At the HSE06 with spin–orbit coupling level, electrons as charge carriers in SrHfSi3O9 (No. 188) shows a Seebeck coefficient at 300 K (doping 1e+18 per cm³) of -406 μV/K, a Seebeck coefficient at 300 K (doping 1e+19 per cm³) of -214 μV/K and a Seebeck coefficient at 300 K (doping 1e+20 per cm³) of -67 μV/K. At the HSE06 with spin–orbit coupling level, valence-band holes in CuPt-ordered Ga2AsP shows a highest power factor over relaxation time (300 K) of 8.4 ×10¹⁰ W/(m K² s), a highest power factor over relaxation time (600 K) of 29 ×10¹⁰ W/(m K² s) and a highest power factor over relaxation time (900 K) of 57 ×10¹⁰ W/(m K² s). According to DFT-r2SCAN, BeCN2 (No. 122) (temperature: 300 K) has a median free path (heat carriers) of 44 nm, a median speed (heat carriers) of 4.5 km/s and a median lifetime (heat carriers) of 9.4 ps. At the DFT-r2SCAN level, β-NaFeO2-type MgSnN2 (remark: without LO-TO splitting) shows a top optical phonon of 671 cm-1. At the DFT-HSE06 level, SrVO3 (No. 127) shows an electronic permittivity of 5.79, a refractive index of 2.41, a birefringence of 0.081, a reflectance below the gap of 0.171 and an electronic polarisability of 8.44 Å³ per formula unit. According to r2SCAN+U, Fe-langasite Ba3Fe3TaSi2O14 has a rms displacement along one axis at 0 K (Ba) of 0.037 Å, a rms displacement along one axis at 0 K (Fe) of 0.041 Å, a rms displacement along one axis at 0 K (Ta) of 0.031 Å, a rms displacement along one axis at 0 K (Si) of 0.043 Å and a rms displacement along one axis at 0 K (O) of 0.061 Å. According to DFT-r2SCAN, LaMn2SiN (Cmcm) (at 600 K) has a lattice thermal conductivity (a) of 5.1 W/(m K), a lattice thermal conductivity (b) of 4.6 W/(m K) and a lattice thermal conductivity (c) of 5.2 W/(m K). According to DFT-r2SCAN, Mg4HgS5 (R3m) has a strongest Raman line of 205 cm-1, a strongest Raman line percent of area of 28, a strongest Raman line efficiency of 120 ×10⁻⁹ per cm per sr, a total Raman efficiency of 430 ×10⁻⁹ per cm per sr and a mean electronic permittivity of 4.47. At the r2SCAN with spin–orbit coupling level, electrons in Ba2LaBiO6 (C2/m) shows a Seebeck coefficient at 900 K (doping 1e+18 per cm³) of -609 μV/K, a Seebeck coefficient at 900 K (doping 1e+19 per cm³) of -413 μV/K, a Seebeck coefficient at 900 K (doping 1e+20 per cm³) of -234 μV/K and a Seebeck coefficient at 900 K (doping 1e+21 per cm³) of -98 μV/K. According to r2SCAN+rVV10, Y3In3TiS8 (No. 166) (temperature: 300 K) has a lattice thermal conductivity of 0.75 W/(m K), an isotopically pure lattice thermal conductivity of 0.75 W/(m K), a lattice thermal conductivity in 100 nm grains of 0.73 W/(m K), a lattice thermal diffusivity of 0.48 mm²/s, an isochoric heat capacity of 1.54 MJ/(m³ K) and a heat capacity weighted anharmonic linewidth percent of frequency of 7.7. At the HSE06 with spin–orbit coupling level, electrons as charge carriers in Sr3Zn2P4 (No. 12) shows a Seebeck coefficient at 600 K (doping 1e+18 per cm³) of -28 μV/K, a Seebeck coefficient at 600 K (doping 1e+19 per cm³) of -248 μV/K, a Seebeck coefficient at 600 K (doping 1e+20 per cm³) of -168 μV/K and a Seebeck coefficient at 600 K (doping 1e+21 per cm³) of -31 μV/K. According to DFT-r2SCAN, BaGeV2O8 (No. 147) has a mean on site force constant (Ba) of 69 N/m, a mean on site force constant (Ge) of 402 N/m, a mean on site force constant (V) of 817 N/m and a mean on site force constant (O) of 264 N/m. According to r2SCAN with spin–orbit coupling, electrons as charge carriers in Sn4TeS3 (No. 6) (remark: The undoped crystal's own electrons and holes change the coefficient by 10 μV/K or more up to 10¹⁸ per cm³ at 600 K and up to 10¹⁹ at 900 K, and the second set's often at heavier doping and lower temperature too. Those values hang on the gap, and on giving electrons and holes the same relaxation time. r2SCAN usually makes a gap too narrow. HSE06 gives these bands a gap of 0.67 eV) has a Seebeck coefficient at 600 K (doping 1e+18 per cm³) of -479 μV/K, a Seebeck coefficient at 600 K (doping 1e+19 per cm³) of -400 μV/K, a Seebeck coefficient at 600 K (doping 1e+20 per cm³) of -216 μV/K and a Seebeck coefficient at 600 K (doping 1e+21 per cm³) of -97 μV/K. At the DFT-r2SCAN level, orthorhombic GdF3 (temperature: 300 K) shows a cubic forces at classical thermal displacements percent of harmonic of 16, a four phonon percent of heat carrying phonons scattering of 4 and a tunnelling percent of conductivity of 10. At the DFT-r2SCAN level, Cu3Au-type Pt3Sn shows a strongest Raman line efficiency of 0 ×10⁻⁹ per cm per sr and a total Raman efficiency of 0 ×10⁻⁹ per cm per sr. According to r2SCAN with spin–orbit coupling, BaSrGe (No. 62) (remark: The undoped crystal's own electrons and holes change the coefficient by 10 μV/K or more up to 10¹⁸ per cm³ at 300 K, up to 10¹⁹ at 600 K and up to 10²⁰ at 900 K, and the second set's often at heavier doping and lower temperature too. Those values, of which some even have their sign reversed, hang on the gap, and on giving electrons and holes the same relaxation time. r2SCAN usually makes a gap too narrow. HSE06 gives these bands a gap of 0.36 eV) has a undoped Seebeck coefficient (300 K) of -40 μV/K, a undoped Seebeck coefficient (600 K) of -31 μV/K and a undoped Seebeck coefficient (900 K) of -52 μV/K. According to DFT-HSE06, MgTiIr2 (No. 225) has an electronic permittivity of 46.0, a refractive index of 6.78, a birefringence of 0.000, a reflectance below the gap of 0.552 and an electronic polarisability of 13.0 Å³ per formula unit. At the DFT-r2SCAN level, rhombohedral B4C (R-3m) shows a Frohlich binding (hole) of 16 meV and a Frohlich binding (electron) of 18 meV. At the r2SCAN+rVV10 level, FeOTe (Pmma) shows a nearest neighbours (Fe–O) of 1.95 Å and a nearest neighbours (Fe–Te) of 2.90 Å. According to DFT-r2SCAN, Mn3CrS6 (R-3) (at 600 K) has a frequency below which heat is carried (50%) of 61 cm-1 and a frequency below which heat is carried (90%) of 160 cm-1. At the r2SCAN+rVV10 level, BiSiTe3 (No. 148) (temperature: 300 K) shows a lattice thermal conductivity (a) of 2.8 W/(m K), a lattice thermal conductivity (b) of 2.8 W/(m K) and a lattice thermal conductivity (c) of 0.74 W/(m K). As measured, BiSiTe3 (R-3) has a thermal conductivity of 0.85 W/(m K) (polycrystal, 310 K, less the electrons' part). At the DFT-r2SCAN level, CaYO(BO3) (Pnma) (at 600 K) shows a frequency below which heat is carried (50%) of 77 cm-1 and a frequency below which heat is carried (90%) of 261 cm-1. At the r2SCAN+rVV10 level, Ca2CuO2Br2 (No. 139) shows a rms displacement along one axis at 298 K (Ca) of 0.096 Å, a rms displacement along one axis at 298 K (Cu) of 0.079 Å, a rms displacement along one axis at 298 K (O) of 0.097 Å and a rms displacement along one axis at 298 K (Br) of 0.108 Å. According to HSE06 with spin–orbit coupling, valence-band holes in Li14P2O3N6 (No. 147) has a Seebeck coefficient at 600 K (doping 1e+18 per cm³) of 833 μV/K, a Seebeck coefficient at 600 K (doping 1e+19 per cm³) of 635 μV/K, a Seebeck coefficient at 600 K (doping 1e+20 per cm³) of 436 μV/K and a Seebeck coefficient at 600 K (doping 1e+21 per cm³) of 236 μV/K.